Simulation summary

compound  symmetry  system  method  volume [Å³/atom]  experiment
Zr₅N₆  Cmcm  -  DFT-r2SCAN  12.3  -
Cu7Sb2Te2  P4mm  -  DFT-r2SCAN  17.7  -
ZnNi₂Zr₃  Fd3̄m  -  DFT-r2SCAN  16.8  -
Mo₈IrIn₁₅O₄₈  Cmm2  -  r2SCANh  12.1  -
Be₂PtNi  P4/mmm  -  DFT-r2SCAN  10.1  -
Ti7C6N  C2/m  -  DFT-r2SCAN  10.0  -
MoZr₂BCN  Cmcm  -  DFT-r2SCAN  11.8  -
Pt₂SrAs₂  I4/mmm  -  DFT-r2SCAN  20.6  -
Mn3Ga2Al  Cmmm  -  DFT-r2SCAN  14.1  -
MoHgTe₂  P6̄m2  -  optB86b-vdW  26.8  -
Pd₇AgS₈  P2/m  -  DFT-r2SCAN  17.6  -
valentinite (Sb₂O₃)  -  -  r2SCANh  17.1  volume 16.50 Å³/atom (diffraction)
CoTb₁₈Pb₈I₁₈  P3̄m1  -  r2SCAN+rVV10  34.8  -
Sc₂₃CuSe₂₄S₂₄  P1  -  DFT-r2SCAN  21.6  -
GeMoO₄  P2/c  -  r2SCAN+U  10.3  -
TcMo₁₆Zn₆LiO₅₆  P1  -  DFT-r2SCAN  18.1  -
BeGd₂SiO₆  R3̄  -  DFT-r2SCAN  9.5  -
ZnPtSi  F4̄3m  -  DFT-r2SCAN  16.3  -
Y₂₂La₄NaN₂₆  P4/mmm  non-spin-polarized  DFT-r2SCAN  16.4  -
VHgO₃  P1̄  -  r2SCAN+rVV10  14.0  -
ordered Sn₀.₂₅Ge₀.₇₅  P4̄m2  -  DFT-r2SCAN  25.8  -
W2NiPt3  Pma2  -  DFT-r2SCAN  14.5  -
Pt₂FeW  P4/mmm  -  DFT-r2SCAN  14.5  -
Se₉S₂  C2  -  DFT-HSE06  34.4  -
U18Zr12C29  Pm  no spin  DFT-r2SCAN  14.4  -
PtSrO₃  Pnma  -  DFT-r2SCAN  12.5  -
ZrPb₂O₆  Pbcn  -  DFT-r2SCAN  13.3  -
Sn₃Ti₁₆TeO₄₀  P1  -  r2SCANh  10.8  -
HgCuTeBr  Pmma  -  DFT-r2SCAN  28.9  -
Be₇Zn₇AgTlS₁₆  P1  -  r2SCANh  17.7  -
AcAl4  I4/mmm  -  DFT-PBEsol  21.9  -
Pd₅MgSi  P4/mmm  -  DFT-r2SCAN  15.3  -